Task: estimate the PET-MAD-S 1.6 (machine-learned potential) result for BeLiAs (space group P6₃/mmc, no. 194).
Answer: elastic constant C44 17.72 GPa, Poisson's ratio (Hill average) 0.227, longitudinal speed of sound in a polycrystal 5.673 km/s, transverse speed of sound in a polycrystal 3.371 km/s and elastic Debye temperature 443.2 K

Task: estimate the GFN1-xTB (tight binding) result for TiO₂ (space group P3₁21, no. 152) (-0.5% uniaxial strain along [11-20]).
Answer: volume 17 Å³/atom
Measurements on unstrained TiO2 (P42/mnm) find a volume of 10.40 Å³/atom (diffraction).

Task: estimate the rigid-ion Morse (force field) result for SnSiO₄ (space group Cmmm, no. 65) (+0.5% biaxial strain in the (010) plane).
Answer: energy relative to the unstrained cell 1.072 meV/atom and mean in-plane stress, positive in tension 3.366 GPa

Q: What does PET-OMat-S (machine-learned potential) give for Co2AgCu (space group P-6m2)?
A: The bulk modulus is 143 GPa.